Computed values

| crystal | space group | case | method | remark | result | lab value |
|---|---|---|---|---|---|---|
| ZrSnO4 | Cmmm | - | r2SCAN, harmonic | - | maximum phonon frequency (r2SCAN) 770 cm-1; r2SCAN minimum phonon frequency ω_min over cell-doubling modes (< 0 if imaginary) 69 cm-1; upper-to-lower edge frequency ratio of the lowest phonon band gap (r2SCAN, 1 if no gap) 1; harmonic ρc_v(298 K) from r2SCAN 2.507 MJ/(m³·K) | - |
| Al2Ge2O7 | C2/c | - | r2SCAN | - | elastic shear modulus 67 GPa; Young's modulus 170.6 GPa | - |
| P2Rh5Sr | Immm | - | r2SCAN | - | net spin moment 0.00 μB per atom | - |
| Ba5Dy8O21Zn4 | I4/m | - | PBE0 | - | electronic contribution to the dielectric constant 3.96 | - |
| GaNb3O9 | Pmc2_1 | - | TASK | - | computed offset of the lowest direct gap above the band gap from the TASK meta-GGA 0.01 eV | - |
| BaO3Zn2 | Immm | (011) surface plane | r2SCAN | may be polar | E_surf 2.03 J/m^2 | - |
| Cu2Sc | Imma | - | r2SCAN | - | computed band gap Eg 0.00 eV | - |
| Cl9Nb3Tl2 | C2/m | - | AMSET (on r2SCAN's bands) | - | electron drift mobility in the photodiode 0.1 cm²/Vs; μp in the photodiode 0.8 cm²/Vs | - |
| BiScO4 | P2/c | - | HSE06 | with a line 93% as strong at 469 cm⁻¹ | strongest IR-active phonon frequency from the HSE06 hybrid functional 369 cm-1 | - |
| N2WY | P-1 | temperature: 300, grain: 20 | r2SCAN+rVV10 | - | lattice thermal conductivity along the c axis at 300 K (BTE, r2SCAN) 13.52 W/m·K | - |
| Se4SnZr | P-3m1 | - | HSE06 | - | computed band gap Eg 1.05 eV | - |
| Nd2O2S | P-3m1 | - | HSE06 | 4f levels left out | computed band gap Eg 3.91 eV | optical gap = 4.28 eV (at an unstated temperature) |
| Ni2PtGa | P4/mmm | - | r2SCAN | - | ρ 12.70 g cm⁻³; decomposition energy (negative if stable) -16 meV/atom; cohesive energy Ec 4.85 eV per atom; density of states at the Fermi energy 0.46 per eV per atom | - |
| CuKTe2Zn | I-4m2 | (103) surface plane | r2SCAN+rVV10 | may be polar | E_surf 0.33 J/m^2 | - |
| Cu2GeSe2Te2Zn | C2 | - | HSE06 | - | computed band gap Eg 0.73 eV | - |
| GaNaO2 | Pna2_1 | - | r2SCAN+rVV10 | - | ρ 4.00 g cm⁻³; decomposition energy (negative if stable) 10 meV/atom; cohesive energy Ec 4.56 eV per atom | density = 3.91 g/cm³ (β-NaFeO2 type) |
| Cr3Mo | Cmcm | - | LDA | - | bulk modulus 293 GPa | - |
| InO9Ta3 | P2_1/m | temperature: 300 | Boltzmann equation in the hybrid HSE06 | - | average κL at 300 K (HSE06, BTE) 2.54 W/m·K; smallest principal value of the HSE06 BTE lattice thermal conductivity tensor at 300 K 1.63 W/m·K; lattice thermal conductivity anisotropy ratio κ_max/κ_min at 300 K (BTE, HSE06) 2.17; mean relative phonon linewidth at 300 K (BTE, HSE06) 4.29 %; relative weight of the Wigner coherence term in κ_lat at 300 K (BTE with the HSE06 hybrid functional) 29.15 % | - |
| SrAu3Ga4 | P4/mmm | (111) surface | r2SCAN | - | E_surf 0.79 J/m^2 | - |
| Cd15Sn2Sr2 | R-3m | - | r2SCAN | - | mean atomic volume 24.0 A^3/atom | - |
| Fe8Si | C2/m | - | r2SCAN, with independent particles | - | extinction coefficient k of the film at 193 nm 1.59; real part of the film's complex refractive index at 193 nm 1.46; absorber thickness for OD = 3 at λ = 193 nm 69 nm | - |
| NbRhSb | Pnma | (101) surface plane | r2SCAN | - | E_surf 1.19 J/m^2 | - |
| T′-CuLa2O4 | - | - | r2SCAN | - | ρ 6.64 g cm⁻³; decomposition energy (negative if stable) -6 meV/atom; density of states at the Fermi energy 0.11 per eV per atom | CuLa2O4 (Cmce): density = 7.03 g/cm³ (single crystal, annealed in N2) |
| La4Te3S | R-3m | wavelength: 633, thickness: 10 | r2SCAN, for the best-conducting or the mean polarisation | above a zero of ε1 at 2.04 eV that is too damped to count | energy ħω_pl of the lowest plasma resonance (highest-conductivity or mean polarisation) 11.03 eV | - |
| Ba3ZnTa2O9 | P-3m1 | - | r2SCAN | - | elastic shear modulus 74 GPa; Young's modulus 190 GPa | - |
| GdS3Sc | Pnma | - | r2SCAN | the magnetic order is undecided | net spin moment 0.00 μB per atom | - |
| Ir2Rh7 | P-3m1 | (01-11) surface plane | r2SCAN+rVV10 | - | E_surf 3.01 J/m^2 | - |
| Cs3FeO3 | P2_1/c | - | r2SCAN | - | net spin moment 0.00 μB per atom | - |
| Cs6KPt | C2/c | - | r2SCAN | - | formation energy per atom -0.04 eV per atom | - |
| Y8ZrN6 | R-3 | - | r2SCAN | - | mean atomic volume 17.9 A^3/atom | - |
| Pd4Sb2Sr | P4_2/mnm | (301) surface plane | r2SCAN | - | work function 3.73 eV | - |
| S4Y3 | C2/m | - | r2SCAN+rVV10, from the optical spectrum | - | conduction-electron plasma energy 3.16 eV | - |